KBiZr2O6 (C2/m), +1.5% biaxial strain in the (010) plane / HSE06@PBE / calculated smallest direct gap 4.214 eV
anatase-type zirconium(IV) oxide (I4₁/amd), +1.5% [001] uniaxial strain / HSE06@PBE / calculated smallest direct gap 6.189 eV [observed: unstrained ZrO2 (monoclinic, P21/c): smallest direct gap = 5.3 eV (electron energy loss spectroscopy)]
AlBN2 (P3m1), +2.25% shear strain between [1-100] and [11-20] / HSE06@PBE / calculated smallest direct gap 6.334 eV
Ga1 In1 O6 Y2 (R3), at 16 GPa / PBEsol / calculated smallest direct gap 3.257 eV
tetragonal CsAuBr₃ perovskite / PBEsol / calculated smallest direct gap 0.632 eV [observed: optical gap = 1.6 eV (distorted perovskite, optical reflectivity)]
rutile SnO2 (P42/mnm) / GW (G₀W₀@PBE) / calculated smallest direct gap 1.999 eV [observed: band gap = 3.6 eV (bulk)]
CuAu-ordered AlGaN₂ / HSE06@PBE / calculated smallest direct gap 4.413 eV
HfPtS2Se2, sheet, +3.2% biaxial strain in its plane / LDA / calculated smallest direct gap 0.950 eV
Ge3 N8 Si1 Sn2 (Cm), biaxial ε_∥ = +0.5%, (001) plane / HSE06@PBE / calculated smallest direct gap 2.283 eV
Cl6 Cs1 K1 Te1 (F4̄3m), +1% [110] uniaxial strain / HSE06@PBE / calculated smallest direct gap 3.660 eV
O8 Si1 Sn3 (Cmmm), biaxial ε_∥ = +2%, (100) plane / PBE / calculated smallest direct gap 0.775 eV
As3 B4 Sb1 (P4̄3m) / PBEsol / calculated smallest direct gap 1.081 eV